First-principles data

Compound	Space group	Case	experimental value	Method	Remark	Result
VWRhPt	No. 47	+4.5% [100]/[001] shear strain	-	DFT-LDA	-	DOS within ~0.2 eV of E_F 0.575 states/eV per atom; Fermi velocity averaged over the Fermi surface 5.604 10⁵ m/s
rock-salt CaO	Fm-3m	-1.6% biaxial strain in the (111) plane	-	r2SCAN+D3(BJ)-ATM	-	E(ε) − E(0) 5.702 meV atom⁻¹; avg. in-plane stress (+ = tension) -4.273 GPa
Pb₄SnSTe₄	No. 166	ε_biax = +2% in the (10-10) plane	-	optB88-vdW	-	E(ε) − E(0) 5.544 meV atom⁻¹; avg. in-plane stress (+ = tension) 1.337 GPa
BaSrCu₃O₅	No. 38	ε_biax = -3% in the (001) plane	-	DFT (PBEsol)	-	DOS within ~0.2 eV of E_F 0.311 states/eV per atom; E(ε) − E(0) 12.58 meV atom⁻¹; avg. in-plane stress (+ = tension) -4.769 GPa
Hf₅Pd₃	No. 123	-	-	r2SCAN-L	-	DOS within ~0.2 eV of E_F 0.798 states/eV per atom
AlN	R3m	-	AlN (F-43m): smallest direct gap = 5.93 eV (film, spectroscopic ellipsometry)	PBE0+SOC	-	calculated minimum direct energy gap 6.287 eV
Cd₄Zn₃S₅Te₂	No. 160	-	-	PET-OMat-S+D3(BJ) (machine-learned potential)	-	ΔE_f -0.6 eV per atom
Y₃Sc₂In₂N₇	No. 166	-	-	r2SCAN meta-GGA	-	ΔE_f -1.4 eV per atom
ordered InSe₀.₂₅S₀.₇₅	No. 8	ε_biax = +0.5% in the (100) plane	-	HSE06+D3(BJ)	without LO-TO splitting	highest optical phonon frequency at Γ 319 cm-1
iron monoboride (FeB)	No. 63	-	FeB (Pnma): saturation moment per atom = 0.56 μB (extrapolated to 0 K)	vdW-DF2	-	net magnetic moment μ 0.7 μ_B/atom
MoSi2-type Au2Al	I4/mmm	-	Au2Al (γ): formation enthalpy = -104.7 kJ/mol	PET-OMAD-S (machine-learned potential)	-	ΔE_f -0.3 eV per atom
LiFe2Si	Fm-3m	-	-	DFT (PBEsol)	-	volume per atom 10 Å^3/atom
Y8Si5C	I-4	+2.4% biaxial strain in the (001) plane	-	DFT (PBEsol)	-	volume per atom 23 Å^3/atom
RbNa₂Bi	No. 225	-	-	HSE06 hybrid DFT	-	calculated VBM–CBM gap 0.4 eV
C54 titanium disilicide	No. 70	under uniaxial strain of +2.4% in the [100] direction, other dimensions fixed	-	r2SCAN meta-GGA	without LO-TO splitting	highest optical phonon frequency at Γ 424 cm-1
ordered Ba₀.₅Ca₀.₅AgSn	No. 44	ε_biax = -1.5% in the (100) plane	-	r2SCAN meta-GGA	-	volume per atom 27 Å^3/atom
ordered GaTe₀.₅Se₀.₅	No. 160	-	-	DFT-LDA	-	hole effective mass (harmonic mean over directions) 0.346 m0
Hf5VPd4	Cmmm	-	-	BLYP	-	net magnetic moment μ 0.1 μ_B/atom
BaPdAs2	Cmcm	-	-	optB88-vdW	-	DOS within ~0.2 eV of E_F 0.319 states/eV per atom
Ca₂AuBi	No. 225	-	-	HSE06 hybrid DFT	-	calculated VBM–CBM gap 0.0 eV
trigonal Se	P3121	-	band gap = 1.8 eV (grey (trigonal))	HSE12	-	calculated VBM–CBM gap 1.9 eV
WPt₃	No. 123	-	-	PET-OMAD-S (machine-learned potential)	without LO-TO splitting	highest optical phonon frequency at Γ 195 cm-1
Zr₂CuGe	No. 123	-	-	r2SCAN meta-GGA	-	ρ 7.407 g/cm^3; avg. NN distance r_NN 2.878 Å; lattice constant a 4.361 Å; unit cell dimension c 3.756 Å; Zr-site bond length averaged over the 12 nearest neighbours 2.946 Å
LiHgN	No. 160	-	-	r2SCAN meta-GGA	-	DOS within ~0.2 eV of E_F 0.249 states/eV per atom
ordered In₀.₈Al₀.₂Sb	No. 119	-	-	DFT (PBEsol)	-	volume per atom 33 Å^3/atom
ordered Cs₀.₅Na₀.₅MgP	No. 99	-	-	LDA+SOC	-	electron effective mass m* 0.19 m0
barium fluorozirconate (BaZrF₆)	No. 225	at the lattice parameters of SrZrF₆	-	HSE06 hybrid DFT	-	avg. NN distance r_NN 2.041 Å; Ba-site bond length averaged over the 6 nearest neighbours 2.457 Å
Pb₂In₂STe₄	No. 160	at the lattice parameters of Pb₂Bi₂STe₄	-	r2SCAN+rVV10	without LO-TO splitting	highest optical phonon frequency at Γ 198 cm-1
MgZn4S5	R3m	-	-	HSE06 hybrid DFT	-	calculated minimum direct energy gap 3.453 eV; hole effective mass (harmonic mean over directions) 0.489 m0
KSr₂O₆I	No. 148	-	-	DFT-LDA	-	ΔE_f -2.1 eV per atom
nickelous oxide (NiO)	No. 156	-	-	r2SCAN meta-GGA	-	lowest zone-centre optic mode frequency (negative when imaginary) -321.5 cm-1
SnPbCl₄	No. 2	-	-	DFT (PBEsol)	-	electron effective mass m* 0.61 m0